DFT results

Crystal  Space group  System  Functional  Result  measured
L10 TiGa  P4/mmm, No. 123  -  PBE  formation energy -0.46 eV/atom  -
BaSrSb$_4$O$_{12}$  P2/m, No. 10  -  HSE06@PBE  calculated smallest direct gap 4.701 eV  -
HfZrSnSe$_6$  -  2D form  LDA  electron affinity 5.57 eV  -
CsInCl4  P42/nmc  at 2 GPa  PBE  electron effective mass 0.53 m_e  -
AuAgSn$_2$  P3m1, No. 156  -  PBEsol  formation energy -0.06 eV/atom  -
BiTaBr8  P2/m  -  PET-OMat-S+D3(BJ) (machine-learned potential)  bulk modulus 14 GPa  -
Ga2PAs  Pmn21  -  PBE+D3(BJ)  calculated band gap 0.98 eV  Ga2PAs (alloy, F-43m): band gap = 2.0 eV (300 K)
Hg2SSe  P3m1  +2.4% biaxial strain in the (0001) plane, other dimensions held  LDA  lowest optical phonon at the zone centre (negative if imaginary) 23.30 cm⁻¹  -